Computed values

When the (110) facet of Heusler NbNi2Ga in Fm-3m (film 8.4 angstroms in thickness) is calculated with r2SCAN, the work function is 4.36 eV.

We ran PBEsol on a neutral Se antisite on the Sn site (SeSn) in monoclinic YIn2SnSe4 in P2/m (32-atom supercell, elemental reference states) (remark: doubtful: the cell's symmetry or starting geometry may have kept it from a lower structure) and found that its energy of formation is 1.29 eV.

We ran SevenNet-0 (machine-learned potential) on the (101) facet of tetragonal CoPd4Al5 in P4/mmm (film 8.7 angstroms in thickness) and found that its surface energy γ is 1.65 J/m2.

When tetragonal BaAg2GeS4 in I-42m is calculated with r2SCAN, the calculated E_g is 1.02 eV. In the lab, BaAg2GeS4 (I-42m) shows a band gap of 2.02 eV (powder, UV-Vis-NIR diffuse reflectance).

We ran LDA on neutral interstitial F (F_i) in triclinic Ge8S3SeTe4 in P1 (32-atom supercell, elemental reference states) (remark: doubtful: it includes the strain energy of another functional's geometry) and found that its energy of formation is -2.59 eV.

When the (10-10) surface of Ti6Bi2P in P-62m (18.8 Å film) is calculated with r2SCAN, the mean density of states in a window of roughly ±0.2 eV centred on E_F is 0.853 states/eV per atom.

We ran PBEsol on a neutral Al antisite on the As site (AlAs) (site 3 of 5) in monoclinic In2Al3As5 in Cm (periodic cell with 30 atoms) (remark: doubtful: the moment doesn't fit the electron count, so bands are partly filled on this k-mesh) and found that its total spin magnetic moment of the cell is 0.577 Bohr magnetons and its largest local spin magnetic moment μ_spin is 0.094 Bohr magnetons.

We ran r2SCAN+SOC on the (11-20) facet of trigonal CsTlTe in P3m1 (film 9.9 angstroms in thickness) and found that its VBM depth below vacuum is 3.71 eV.

We ran r2SCAN on the (010) facet of orthorhombic CdZnO2 in Cmc21 (film 19.0 angstroms in thickness) and found that its VBM depth below vacuum is 5.52 eV.

We ran HSE06 on Cu substituting for Fe in Li2FeSiO4 in Pmn21 (1 in 4) (remark: doubtful) and found that its calculated max. energy gap near E_F is 1.714 eV.

We ran PBEsol on substitutional Au on the Cu site (AuCu) in orthorhombic MgCuO2 in Cmme (1-in-8 replacement) and found that its mean density of states in a window of roughly ±0.4 eV centred on E_F is 0.247 states/eV per atom.

When a slab cut parallel to the (010) plane of TaRu (with a thickness of about 10 Å) is calculated with mBEEF, the work function is 4.10 eV.

We ran HSE06 on orthorhombic Pb7HgTe8 in Pmmm and found that its calculated max. energy gap near E_F is 0.430 eV and its calculated electronic gap between occupied and empty levels is 0.430 eV.

When the (101) surface of tetragonal YNbO4 in I41/a (14.0 Å film) is calculated with HSE12s (remark: doubtful: the cells may differ in a second way, such as a distortion that only some of them made, so their differences needn't come from the stated change), the calculated E_g is 5.47 eV. In the lab, bulk YNbO4 (C2/c) shows a band gap of 4.1 eV.

When substitutional S on the F site (SF) (2-fold site) in monoclinic PdAgF4 in C2/c (1-in-16 replacement) is calculated with r2SCAN+rVV10, the mean density of states in a window of roughly ±0.4 eV centred on E_F is 0.413 states/eV per atom.

We ran PET-OMat-S+D3(BJ) (machine-learned potential) on neutral interstitial Al (Al_i) in orthorhombic GaAlNP in Pmn21 (32-atom supercell, elemental reference states) and found that its energy of formation is 2.20 eV.

When trigonal SnGe3C2 in P3m1 is calculated with PBEsol, the enthalpy of formation is 0.64 eV atom⁻¹.

When a neutral Hf vacancy defect (VHf) (next to 2 S and 4 Se) in a sheet of HfSSe (periodic cell with 36 atoms) is calculated with PBEsol, the CBM depth below vacuum is 5.16 eV.

When substitutional Bi on the Zr site (BiZr) in orthorhombic ZrSnSe4 in Cmc21 (1-in-6 replacement) is calculated with OFR2, the calculated max. energy gap near E_F is 0.480 eV and the calculated electronic gap between occupied and empty levels is 0.000 eV.

When the (010) facet of orthorhombic Mn2Rh3Si in Cmmm (film 6.3 angstroms in thickness) is calculated with r2SCAN, the work function is 4.61 eV.

When substitutional Ga on the Al site (GaAl) (next to 11 Al and 1 Ge) in tetragonal Al8Ge in I4/mmm (1-in-24 replacement) is calculated with r2SCAN, the mean density of states in a window of roughly ±0.4 eV centred on E_F is 0.402 states/eV per atom.

We ran PBEsol on monoclinic CsSnF2Br in Cm and found that its hole eff. mass (directional harmonic avg.) is 0.843 mₑ, its polycrystalline shear modulus in the Voigt-Reuss-Hill approximation is 4.02 GPa, its Hill-averaged Young's modulus is 10.66 GPa, its Voigt-Reuss-Hill Poisson ratio ν_VRH is 0.326 and its polycrystalline longitudinal sound velocity is 1.941 km s⁻¹.

When the (010) facet of monoclinic MgGa2GeO6 in C2/c (film 10.4 angstroms in thickness) is calculated with GAM, the CBM depth below vacuum is 5.32 eV.

We ran HSE06 on a neutral Pd antisite on the Au site (PdAu) in tetragonal Pd9Au2Zn in P4/mmm (periodic cell with 24 atoms) and found that its mean density of states in a window of roughly ±0.4 eV centred on E_F is 0.804 states/eV per atom.

We ran PBEsol on monoclinic V3Mo8 in C2/m and found that its mean density of states in a window of roughly ±0.4 eV centred on E_F is 0.574 states/eV per atom.

When the (110) facet of monoclinic Ti3Nb2Ru5 in P2/m (film 11.2 angstroms in thickness) is calculated with HSE06, the mean density of states in a window of roughly ±0.2 eV centred on E_F is 0.431 states/eV per atom.

When the (001) facet of scheelite DyVO4 (film 5.6 angstroms in thickness) is calculated with PBEsol, the VBM depth below vacuum is 5.74 eV.

We ran SevenNet-0 (machine-learned potential) on hexagonal Y6Ni3PtAg6 in P-6 and found that its polycrystalline shear modulus in the Voigt-Reuss-Hill approximation is 16.65 GPa, its Hill-averaged Young's modulus is 46.49 GPa, its max. Γ phonon freq. (computed cell) is 162.6 cm-1, its mixing energy relative to Y3Pt2Ag3 and Y3Ni2Ag3 in the P-62m structure is 1.415 meV per atom, its Voigt-Reuss-Hill Poisson ratio ν_VRH is 0.396 and its polycrystalline longitudinal sound velocity is 3.553 km s⁻¹.

When substitutional P on the Te site (PTe) in orthorhombic Sc7Te in Cmcm (1-in-4 replacement) is calculated with HSE06 (remark: doubtful: it includes the strain energy of another functional's geometry), the energy of substitution is -0.47 eV.

We ran r2SCAN on monoclinic Sr4MgZnSb2As2 in Cm and found that its hole eff. mass (directional harmonic avg.) is 0.364 mₑ and its mixing energy relative to Sr4MgZnSb4 and Sr4MgZnAs4 in the Cm structure is 3.014 meV per atom.

When the (101) surface of scheelite-type LuVO4 in I41/a (13.5 Å film) is calculated with r2SCAN, the VBM depth below vacuum is 6.35 eV.

We ran r2SCAN on Hf substituting for La in LaPd4Al in Cmmm (1 in 6) and found that its mean density of states in a window of roughly ±0.4 eV centred on E_F is 0.383 states/eV per atom.